With DFT-PBE, we obtain for SnSrTi2O6 (space group P4mm) an electron effective mass of 0.91 mₑ. Calculations on tin carbide (SnC) (space group R3m) ((0001) biaxial strain, ε = -0.75%) with DFT-r2SCAN yield an electron effective mass of 0.09 mₑ. With DFT-r2SCAN, we obtain for GaB4N5 (space group R3m) an atomic volume of 6.9 Å3/atom. Calculations on bcc iron (space group Im-3m) ((111) biaxial strain, ε = +4.5%) with PET-OMat-S (machine-learned potential) yield an atomic volume of 12.2 Å3/atom. Experimentally, unstrained Fe (Im-3m) has a volume of 11.70 Å³/atom (8 K, diffraction).